{"formula": "tetragonal Ir2Pd", "sg": "I4/mmm, no. 139", "case": "-3% uniaxial strain along [001]", "xc": "PET-OMAD-S (machine-learned potential)", "volume per atom [Å³ per atom]": 14.1}
{"formula": "rhombohedral Zn3InScO6", "sg": "R3m, no. 160", "xc": "PBEsol", "conduction-band effective mass [m_e]": 0.22}
{"formula": "tetragonal PbGa4", "sg": "P4/nbm, no. 125", "xc": "r²SCAN+rVV10", "density of states within about 0.2 eV of the Fermi energy [states/eV per atom]": 0.428}
{"formula": "trigonal LiAg2Cl6", "sg": "P321, no. 150", "xc": "PBE", "theoretical band gap [eV]": 0.00}
{"formula": "monoclinic MoSTe", "sg": "Cm, no. 8", "xc": "PBE+D3(BJ)", "minimum first-shell distance around S [angstrom]": 2.391, "distance from S to its farthest first-shell neighbor [angstrom]": 2.425}
{"formula": "Hf4Mo2CN5", "sg": "P-3m1", "xc": "PET-OMAD-S (machine-learned potential)", "elastic modulus C44 [GPa]": 122.9, "ν (Hill average)": 0.291, "aggregate compressional wave velocity VP [km/s]": 5.974, "polycrystalline transverse sound velocity [km/s]": 3.241, "θD from elastic constants [K]": 485.4}
{"formula": "Y2ScAlO6", "sg": "P-6m2", "case": "+0.5% biaxial strain in the (0001) plane", "xc": "PBE", "E(ε) − E(0) [meV atom⁻¹]": 0.443, "average in-plane stress (tensile positive) [GPa]": 1.196}
{"formula": "rhombohedral In6WO12", "sg": "R-3, no. 148", "case": "+1.5% biaxial strain in the (0001) plane", "xc": "PBEsol", "mh* (harmonic average over directions) [m_e]": 6.692, "E(ε) − E(0) [meV atom⁻¹]": 4.006, "average in-plane stress (tensile positive) [GPa]": 3.559}
{"formula": "wurtzite LiCl", "case": "+0.8% uniaxial strain along [0001]", "xc": "PBE", "εs": 4.8, "lab value": "unstrained LiCl (NaCl type, Fm-3m): static permittivity 11.05"}
{"formula": "monoclinic Ga6S7", "sg": "P21/m, no. 11", "xc": "r²SCAN", "theoretical band gap [eV]": 0.50}
{"formula": "MoReS3Se", "sg": "P3m1", "case": "+1.5% biaxial strain in the (0001) plane", "xc": "PBE+D3(BJ)", "volume per atom [Å³ per atom]": 17.8}
{"formula": "orthorhombic Ag2CuSn", "sg": "Pmm2, no. 25", "case": "+2% uniaxial strain along [010]", "xc": "PBE", "density of states within about 0.2 eV of the Fermi energy [states/eV per atom]": 0.272, "E(ε) − E(0) [meV atom⁻¹]": 1.401, "uniaxial stress σ (positive in tension) [GPa]": 0.869}
{"formula": "NbSSe", "case": "2D sheet, +1.5% uniaxial strain in its plane, at right angles to a shortest lattice vector", "xc": "GFN1-xTB (tight binding)", "density of states within about 0.2 eV of the Fermi energy [states/eV per atom]": 1.536, "E(ε) − E(0) [meV atom⁻¹]": 0.893, "uniaxial membrane stress (negative in compression) [N/m]": 0.554}
{"formula": "monoclinic ordered Mg0.25Zn0.75S0.75Se0.25", "sg": "Pm, no. 6", "xc": "PET-MAD-S 1.6 (machine-learned potential)", "volume per atom [Å³ per atom]": 21.1}
{"formula": "tetragonal LiAg2Sn", "sg": "P42/mmc, no. 131", "xc": "PBEsol", "volume per atom [Å³ per atom]": 17.8, "lab value": "LiAg2Sn (Fm-3m): volume 17.90 Å³/atom (293 K, diffraction)"}
{"formula": "GaTe", "case": "sheet, +1.5% biaxial strain in its plane", "xc": "r²SCAN", "remark": "without LO-TO splitting", "top zone-centre optical mode [cm-1]": 286}
{"formula": "hexagonal ordered Ge0.5Si0.5O2", "sg": "P63, no. 173", "xc": "WC", "mh* (harmonic average over directions) [m_e]": 2.143}
{"formula": "cubic Mn21B6Pb2", "sg": "Fm-3m, no. 225", "xc": "PBE", "maximum local spin moment [Bohr magnetons]": 1.980}
{"formula": "orthorhombic La2Se2HI", "sg": "Pmm2, no. 25", "xc": "HSE06@PBE", "theoretical minimum direct band gap [eV]": 1.320}
{"formula": "rhombohedral ScGaAl2S6", "sg": "R3, no. 146", "xc": "MACE-MPA-0 (machine-learned potential)", "elastic modulus C44 [GPa]": 32.86, "ν (Hill average)": 0.327, "aggregate compressional wave velocity VP [km/s]": 6.570, "polycrystalline transverse sound velocity [km/s]": 3.332, "θD from elastic constants [K]": 418.8}
{"formula": "ScGe2SbTe5", "sg": "P3m1", "xc": "rev-vdW-DF2", "volume per atom [Å³ per atom]": 29.2}
{"formula": "rock-salt SnSe", "sg": "Fm-3m, no. 225", "case": "+1.2% biaxial strain in the (110) plane", "xc": "PBE", "volume per atom [Å³ per atom]": 28.2, "lab value": "unstrained SnSe (Fm-3m): volume 27.27 Å³/atom (diffraction)"}
{"formula": "galena (PbS)", "sg": "Fm-3m", "xc": "MS2", "K0 [GPa]": 62, "lab value": "bulk modulus 52.88 GPa (galena, 298 K)"}
{"formula": "hexagonal ordered YIn0.5Ga0.5S3", "sg": "P-6m2, no. 187", "xc": "MACE-MPA-0+D3(BJ) (machine-learned potential)", "elastic modulus C44 [GPa]": 31.77}
{"formula": "Ga3AlAs4", "sg": "Pm", "case": "+1% biaxial strain in the (001) plane", "xc": "PBEsol", "cell parameter a [angstrom]": 7.009, "b [angstrom]": 4.055, "c [angstrom]": 13.15, "volumetric mass density [g cm⁻³]": 4.761, "average nearest-neighbour interatomic distance [angstrom]": 2.473, "minimum first-shell distance around Ga [angstrom]": 2.473}
{"formula": "K2CaZrO4", "sg": "F-43m", "xc": "PBE", "theoretical band gap [eV]": 1.57}
{"formula": "hexagonal Ru2CoNi", "sg": "P-6m2, no. 187", "case": "on the lattice of Ru2PtNi", "xc": "PBEsol", "average nearest-neighbour interatomic distance [angstrom]": 2.599, "mean Co-site bond distance (CN = 12) [angstrom]": 2.634}
{"formula": "InGaSSe", "sg": "P-6m2", "case": "-1.5% biaxial strain in the (0001) plane", "xc": "r²SCAN+D4", "E(ε) − E(0) [meV atom⁻¹]": 4.038, "average in-plane stress (tensile positive) [GPa]": -1.731}
{"formula": "tetragonal TlAlH4", "sg": "P4/mmm, no. 123", "xc": "SevenNet-l3i5 (machine-learned potential)", "enthalpy of formation [eV per atom]": 0.12}
{"formula": "β-Fe2PO5", "sg": "I41/amd", "case": "at 10 GPa", "xc": "LDA", "magnetization M [μB per atom]": 0.00}
{"formula": "cubic LiI", "sg": "Fm-3m, no. 225", "xc": "PBEsol", "polycrystalline shear modulus in the Voigt-Reuss-Hill approximation [GPa]": 14.97, "Young's modulus (Voigt–Reuss–Hill average) [GPa]": 36.79, "elastic modulus C11 [GPa]": 42.44, "elastic modulus C12 [GPa]": 12.67, "elastic modulus C44 [GPa]": 15.03, "lab value": "shear modulus 10.89 GPa (NaCl structure, polycrystal, 298 K, Voigt-Reuss-Hill average of single-crystal constants, from single-crystal elastic constants), Young's modulus 27.45 GPa (NaCl structure, polycrystal, 298 K, Voigt-Reuss-Hill average of single-crystal constants, from single-crystal elastic constants), C11 28.5 GPa (300 K), C12 14.28 GPa (295 K, adiabatic constant), C44 13.5 GPa (rock salt, single crystal)"}
{"formula": "ZrSi", "sg": "Fm-3m", "xc": "SevenNet-l3i5 (machine-learned potential)", "polycrystalline shear modulus in the Voigt-Reuss-Hill approximation [GPa]": 39.71, "Young's modulus (Voigt–Reuss–Hill average) [GPa]": 108.3, "elastic modulus C11 [GPa]": 290.5, "elastic modulus C12 [GPa]": 52.95, "elastic modulus C44 [GPa]": 14.92}